Task: estimate the r2SCAN result for MnZrGe (P-62m) (spins up-up-down).
Answer: magnetic moment 0.3 μB per atom

Q: What does PBEsol give for Ta4Zr3C7 (R3m)?
A: The E_f is -0.8 eV atom⁻¹.

As measured, AuCu3 (Pm-3m) has a bulk modulus of 152 GPa.
Q: What does LDA give for L12 AuCu3 (Pm-3m)?
A: The bulk modulus is 193 GPa.

Q: What does r2SCAN give for Zn3Hg2Cd3S8 (P3m1) (-1% uniaxial strain along [0001])?
A: The m_h* (harmonic average over directions) is 0.384 m_0, the strain energy is 0.704 meV per atom and the uniaxial stress (+ tensile, − compressive) is -0.868 GPa.